Simulation summary

At the r2SCAN+rVV10 level, triclinic C30H40CoN6 (space group P-1) shows a net moment of 0.01 μB per atom. According to r2SCAN+U+rVV10, triclinic EuCr2F12 (space group P-1) has a net moment of 0.60 μB per atom. At the DFT-r2SCAN level, monoclinic Fe2Co8Rh (space group C2/m) shows a net moment of 1.93 μB per atom. At the DFT-r2SCAN level, PdPtSbO6 (space group C2/c) shows a net moment of 0.00 μB per atom. According to DFT-r2SCAN, MnNi6Al (space group P4/mmm) has a net moment of 0.80 μB per atom. In experiments on MnNi6Al (alloy, Pm-3m), the saturation moment per atom is 0.4662 μB (vibrating sample magnetometer down to 4.2 K). According to r2SCAN+U, orthorhombic BaSrNp2O6 (space group Cmmm) has a net moment of 0.00 μB per atom. At the DFT-r2SCAN level, trigonal Ca3Ni2Zn2P4 (space group P-3m1) shows a net moment of 0.05 μB per atom. At the DFT-r2SCAN level, TaMnSi (space group Pnma) shows a net moment of 0.69 μB per atom.